DFT results

* tetragonal GaInZnS4 in No. 82: r²SCAN+D4 (remark: without LO-TO splitting) highest zone-center phonon 368 cm-1
* tetragonal PbSi3 in No. 115: r2SCAN meta-GGA (remark: without LO-TO splitting) highest zone-center phonon 446 cm-1
* Cu2Ga2Se3S in C2, at 4 GPa: HSE06 hybrid DFT (remark: without LO-TO splitting) highest zone-center phonon 361 cm-1
* stannite ZnCu2SiTe4 in No. 121: DFT (PBEsol) (remark: without LO-TO splitting) highest zone-center phonon 345 cm-1
* tetragonal NaIF in No. 139: HSE06 hybrid DFT (remark: without LO-TO splitting) highest zone-center phonon 328 cm-1
* full-Heusler AlCo2Mn, +2.4% equibiaxial strain in (111), other strain components zero: DFT (PBEsol) (remark: without LO-TO splitting) highest zone-center phonon 348 cm-1
* triclinic HfBaSe3 in No. 2: PET-MAD-S 1.6 (machine-learned potential) (remark: without LO-TO splitting) highest zone-center phonon 223 cm-1
* trigonal Ga2NiRh3 in No. 164: DFT (PBEsol) (remark: without LO-TO splitting) highest zone-center phonon 247 cm-1
* tetragonal AlGaPbSe4 in No. 125: B3LYP (remark: without LO-TO splitting) highest zone-center phonon 390 cm-1
* monoclinic TlHg2LiSe2O2 in No. 5: DFT (PBEsol) (remark: without LO-TO splitting) highest zone-center phonon 499 cm-1
* tetragonal AgSrO2 in No. 123, +0.8% [001] uniaxial strain: HSE06 hybrid DFT (remark: without LO-TO splitting) highest zone-center phonon 559 cm-1
* orthorhombic ordered MgS0.6Se0.2Te0.2 in No. 44: PET-MAD-S 1.6 (machine-learned potential) (remark: without LO-TO splitting) highest zone-center phonon 384 cm-1
* rhombohedral Tb2B in No. 166: SevenNet-l3i5 (machine-learned potential) (remark: doubtful: it relaxed to a cell whose proportions differ from the given one's by over 8%; without LO-TO splitting) highest zone-center phonon 358 cm-1
* tetragonal ordered Mg0.2Cd0.8O in No. 87, biaxially strained by +1% in the (100) plane: DFT (PBEsol) (remark: without LO-TO splitting) highest zone-center phonon 428 cm-1
* monoclinic CdSrBaTeO6 in No. 8: DFT (PBEsol) (remark: without LO-TO splitting) highest zone-center phonon 688 cm-1
* Al5C3N in P63mc, +1% uniaxial strain along [11-20]: r2SCAN meta-GGA (remark: without LO-TO splitting) highest zone-center phonon 894 cm-1 [experiment: unstrained Al5C3N (P63mc): highest zone-centre phonon 855 cm⁻¹ (powder, Raman backscattering)]
* orthorhombic HOF in No. 19, 1 GPa: r²SCAN+D3(BJ) (remark: without LO-TO splitting) highest zone-center phonon 3408 cm-1
* orthorhombic CuAu2Pt in No. 65: HISS (remark: without LO-TO splitting) highest zone-center phonon 195 cm-1
* tetragonal ordered ZnS0.5Se0.5 in No. 122, biaxially strained by +1% in the (110) plane: BLYP (remark: doubtful: the differences between the cells may be largely numerical noise or rounding; without LO-TO splitting) highest zone-center phonon 289 cm-1
* YScGa2N4 in P4/mmm, on the lattice of YScIn2N4: DFT (PBEsol) (remark: without LO-TO splitting) highest zone-center phonon 504 cm-1
* hexagonal AlCo in No. 191: EAM (force field) (remark: without LO-TO splitting) highest zone-center phonon 335 cm-1
* tetragonal ordered Ba0.5Sr1.5Zn in No. 99, -1% [001] uniaxial strain: r2SCAN meta-GGA (remark: without LO-TO splitting) highest zone-center phonon 115 cm-1
* hexagonal InScSe2 in No. 194: HSE03 (remark: without LO-TO splitting) highest zone-center phonon 299 cm-1
* tetragonal AlP in No. 107: DFT (PBEsol) (remark: without LO-TO splitting) highest zone-center phonon 371 cm-1 [experiment: AlP (F-43m): zone-centre TO phonon 54.6 meV, or 440 cm⁻¹ (300 K)]